| crystal | symmetry | system | functional | remark | result | measured |
|---|---|---|---|---|---|---|
| GaFe3O6 (gallium iron oxide) | R3 | with the lattice vectors of InFe3O6 | PBEsol | doubtful | directionally averaged hole effective mass (harmonic mean) 1.794 mₑ | - |
| Sr2HfSnS6 (strontium hafnium tin sulfide) | P-3m1 | - | PBEsol | - | CBM effective mass 0.38 mₑ | - |
| CdHgSTe | R3m | under 1 GPa | PBEsol | without LO-TO splitting | highest-frequency Γ mode without LO–TO splitting 264 cm-1 | - |
| NiO | P63mc | on the lattice of ZnO | PBEsol | - | average distance from each atom to its closest neighbor 1.931 angstrom; mean bond length between the Ni site and its 4 nearest neighbours 1.971 angstrom | - |
| intermetallic LiAu | P2/m | - | PBEsol | - | ΔH_f -0.4 eV/atom | - |
| BaSrZr2O6 (barium strontium zirconium oxide) | Fm-3m | - | PBEsol | - | mean atomic volume 14 Å³/atom | - |
| SiC | I-4m2 | - | PBE | - | computed band gap 0.0 eV | SiC (4H, P63mc): band gap 3.27 eV (298 K) |
| rhombohedral perovskite CsGeI3 | - | - | GW (G₀W₀@PBE) | - | computed E_g (direct) 1.630 eV | band gap 1.6 eV |
| PtCoO2 delafossite | - | (11-20) plane strained biaxially by -0.75% | PBEsol | - | computed band gap 0.0 eV | unstrained PtCoO2 (delafossite 3R, R-3m): band gap 0 eV (metallic, no gap) |
| ZrTiGe2 | Pmmn | - | rSCAN | - | density of electronic states g(E) within roughly 0.2 eV on either side of the Fermi level 0.358 states/eV per atom | - |
| MnP-type NiSi | - | (001) plane strained biaxially by -2.4% | MACE-MPA-0 (machine-learned potential) | - | mean atomic volume 12 Å³/atom | unstrained NiSi (Pnma): volume 12.15 Å³/atom (diffraction) |
| Au2Si | P63/mmc | - | PET-OMat-S (machine-learned potential) | doubtful: it relaxed to a cell whose proportions differ from the given one's by over 8% | ΔH_f 0.2 eV/atom | - |
| GeBi3InTe7 | P3m1 | - | HSE06@PBE | - | computed E_g (direct) 0.843 eV | - |
| In3PAsSb | Imm2 | (001) plane strained biaxially by +0.75% | PBE | - | mean atomic volume 31 Å³/atom | - |
| CuPbAlAs2 (copper lead aluminum arsenide) | Pmmm | - | PBE | doubtful | Fermi-level density of states 0.310 states/eV per atom | - |
| GeSi4C5 | P3m1 | with the lattice vectors of SnSi4C5 | GFN1-xTB (tight binding) | - | bulk modulus B_0 184 GPa | - |